Sr3V2ReO9 in C2
functional: PBE+U
largest atomic spin magnetic moment: 1.700 μ_B

Li2MnFeO4 in P2, uniaxial [010] strain of +1.5%, laterally clamped
functional: DFT-PBEsol
largest atomic spin magnetic moment: 3.592 μ_B
strain energy per atom: 0.847 meV atom⁻¹
uniaxial stress (tension positive): 2.641 GPa

Mn2BiCl in P3m1, 3 GPa
functional: DFT-r2SCAN
largest atomic spin magnetic moment: 4.193 μ_B

RbKCoF5 in C2/m
functional: DFT-r2SCAN
largest atomic spin magnetic moment: 3.200 μ_B

Mo6Co4Ni2B in Fd-3m
functional: DFT-PBE
largest atomic spin magnetic moment: 0.000 μ_B

Ca2Fe2PbO7 in Cmc2_1
functional: DFT-r2SCAN
largest atomic spin magnetic moment: 3.980 μ_B

CdCu3SnSiO8 in R3m
functional: DFT-PBEsol
largest atomic spin magnetic moment: 0.601 μ_B

MnAl in Pm-3m
functional: HSEsol
largest atomic spin magnetic moment: 3.497 μ_B
experiment: MnAl (τ, P4/mmm): ordered moment 1.94 μB (for Mn)

Co4Ga2O7 in P6_3/mmc
functional: DFT-r2SCAN
largest atomic spin magnetic moment: 2.600 μ_B

BaNi2V2O8 in R-3
functional: DFT-r2SCAN
largest atomic spin magnetic moment: 1.640 μ_B
experiment: ordered moment 1.55 μB (for Ni, 8 K, neutron powder diffraction)

CaMnTe2 in C2/m, under uniaxial strain of -2.25% in the [010] direction
functional: revPBE
largest atomic spin magnetic moment: 4.166 μ_B

SrCaMn2O6 in P4/mmm
functional: PBE+rVV10L
remark: not the ground state
largest atomic spin magnetic moment: 2.567 μ_B

Cr5Tl7O12 in C2/m
functional: PBE+U
largest atomic spin magnetic moment: 3.010 μ_B

BeCe2As2Te in P-6m2, 3 GPa
functional: RPBE+D3
largest atomic spin magnetic moment: 0.883 μ_B

Li6Fe5NiO12 in C2/m
functional: PBE+U
largest atomic spin magnetic moment: 4.280 μ_B

RbFeBr4 in P4/mmm
functional: LDA+U
largest atomic spin magnetic moment: 3.815 μ_B

VFeB in P-62m
functional: MS2
remark: doubtful
largest atomic spin magnetic moment: 0.517 μ_B

K2Fe2Zn4O7 in P42/mnm
functional: DFT-r2SCAN
largest atomic spin magnetic moment: 3.520 μ_B

CdCr2S4 thiospinel, +1% (001) biaxial strain
functional: DFT-HSE06
largest atomic spin magnetic moment: 2.880 μ_B
experiment: unstrained CdCr2S4 (normal cubic spinel, Fd-3m): ordered moment 3 μB (single crystal, for Cr, 2 K, SQUID magnetometry)

MnZnO2 in Cm
functional: DFT-PBE
largest atomic spin magnetic moment: 4.616 μ_B

KV2O5 in Pmmn
functional: HSE03
largest atomic spin magnetic moment: 0.418 μ_B

KPdFeF5 in Imma
functional: PBE+U
largest atomic spin magnetic moment: 3.790 μ_B

NaSrCrO3 in Cmce
functional: PBE+U
largest atomic spin magnetic moment: 2.820 μ_B

BiVBr6, 2D sheet, +3% uniaxial strain along the shortest lattice vector
functional: DFT-PBEsol
largest atomic spin magnetic moment: 1.871 μ_B